Simulation summary

Task: estimate the r2SCAN+D4 result for HfAu2 [I4/mmm].
Answer: energy of formation -0.59 eV per atom

Q: What does vdW-DF3-opt2 give for TlCuSe2 [I-42d]?
A: The energy of formation is -0.19 eV per atom.
In experiments on it, the formation enthalpy is -97.2 kJ/mol (298 K, EMF).

Q: What does r2SCAN+U give for tephroite (Mn2SiO4)?
A: The lattice constant a is 10.587 Å, the lattice constant b is 6.272 Å and the lattice constant c is 4.903 Å.
In experiments on Mn2SiO4 (Pnma), a = 10.596, b = 6.257, c = 4.902 Å (diffraction, on the paper's own axes).

Task: estimate the AM05 result for Aurivillius-phase SrBi2Nb2O9 [Cmc2_1] (remark: without LO-TO splitting).
Answer: top optical phonon 865 cm⁻¹

Q: What does r2SCAN0 give for NaBH4 [P42/nmc]?
A: The volume is 8.8 Å³ per atom.

Task: estimate the G₀W₀@PBE result for orthorhombic Cd2SnO4 (on the r2SCAN structure).
Answer: calculated least direct gap 1.88 eV

Task: estimate the r²SCAN result for full-Heusler Co2FeGa.
Answer: cohesive energy 4.48 eV per atom

Q: What does HSE06 give for AgTe [Pnma] (on the r2SCAN+rVV10 structure)?
A: The calculated least direct gap is 0.86 eV.
Experimentally, it has a band gap of 0.73 eV (orthorhombic).